## Cr0.25Ni0.75Si [#198], chemically disordered alloy
r2SCAN results
energy of formation: -0.35 eV per atom

## Cr2.5V2.5Si3 [#140], chemically disordered alloy
r2SCAN results
energy of formation: -0.41 eV per atom

## In1.25Sc0.75O3 [Ia-3], random alloy
r2SCAN results
energy of formation: -2.58 eV per atom

## InTa0.25Nb0.75O4 [#13], chemically disordered alloy
r2SCAN results
energy of formation: -2.54 eV per atom

## Al0.923B0.077P [F-43m], random alloy
r2SCAN results
energy of formation: -0.67 eV per atom

## La0.25Gd1.75O3 [#206], chemically disordered alloy
r2SCAN results
energy of formation: -3.71 eV per atom

## CaV0.875Ti0.125O3 [#62], chemically disordered alloy
r2SCAN+U results
energy of formation: -3.01 eV per atom

## NbSiAs [#129]
r2SCAN results
energy of formation: -0.64 eV per atom

## Ga0.867Mn0.133Sb [#216], chemically disordered alloy
r2SCAN+rVV10 results
energy of formation: -0.15 eV per atom

## SrW0.9Mo0.1O4 [#88], chemically disordered alloy
r2SCAN results
energy of formation: -2.88 eV per atom

## Cu2FeSnS4 (copper iron tin sulfide) [#111]
r2SCAN results
energy of formation: -0.48 eV per atom
observed: Cu2FeSnS4 (I-42m): formation enthalpy -0.5406 eV/atom (298.15 K, calorimetry of reaction from binary sulfides)

## Cu2Zn0.125Mg0.875SiS4 [#31], chemically disordered alloy
r2SCAN results
energy of formation: -0.82 eV per atom

## MgTa0.714Bi1.286O6 [#136], chemically disordered alloy
r2SCAN results
energy of formation: -2.00 eV per atom

## Ca4Fe9O17 (calcium iron oxide) [#5]
r2SCAN results
energy of formation: -2.10 eV per atom

## Sc2S0.35Se2.65 [#70], chemically disordered alloy
r2SCAN results
energy of formation: -1.99 eV per atom

## ZnSe (zinc selenide)
r2SCAN results
energy of formation: -0.85 eV per atom
observed: formation enthalpy -163 kJ/mol

## Ni0.75Mg0.25WO4 [P2/c], random alloy
r2SCAN+U results
energy of formation: -2.10 eV per atom

## β-quartz-type AlPO4
r2SCAN results
energy of formation: -2.85 eV per atom
observed: AlPO4 (phase not stated): formation enthalpy -1733.8 kJ/mol (single crystal, 298 K)

## BaCu2P4 [Fddd]
r2SCAN results
energy of formation: -0.58 eV per atom

## Nb5Ge2.25Ga0.75 [#140], chemically disordered alloy
r2SCAN results
energy of formation: -0.52 eV per atom

## In2V0.75Ti0.25O5 [#33], chemically disordered alloy
r2SCAN+U results
energy of formation: -2.21 eV per atom

## TlTaOBr2Cl2 [#5]
r2SCAN+rVV10 results
energy of formation: -1.67 eV per atom

## Cu2.667Ag0.333AsS4 [Pmn21], random alloy
r2SCAN results
energy of formation: -0.26 eV per atom

## C5H3CoN8NaO2 [#15]
r2SCAN+rVV10 results
energy of formation: -0.14 eV per atom

## Ba0.65Sr0.35MoO4 [#88], chemically disordered alloy
r2SCAN results
energy of formation: -2.76 eV per atom

## CrTa2S6 (chromium tantalum sulfide) [#12]
r2SCAN+rVV10 results
energy of formation: -1.11 eV per atom

## Ca2LaN2 (calcium lanthanum nitride) [#166]
r2SCAN+rVV10 results
energy of formation: -1.17 eV per atom

## BaMo2(P2O7)2 [#15]
r2SCAN+U results
energy of formation: -2.58 eV per atom

## CdSe0.5Te0.5 [#186], chemically disordered alloy
r2SCAN+rVV10 results
energy of formation: -0.61 eV per atom

## γ-Y2Si2O7
r2SCAN results
energy of formation: -3.50 eV per atom

## ScS0.5P0.5 [#225], chemically disordered alloy
r2SCAN results
energy of formation: -1.96 eV per atom

## La3Ir0.5Nb0.5O7 [#63], chemically disordered alloy
r2SCAN results
energy of formation: -3.22 eV per atom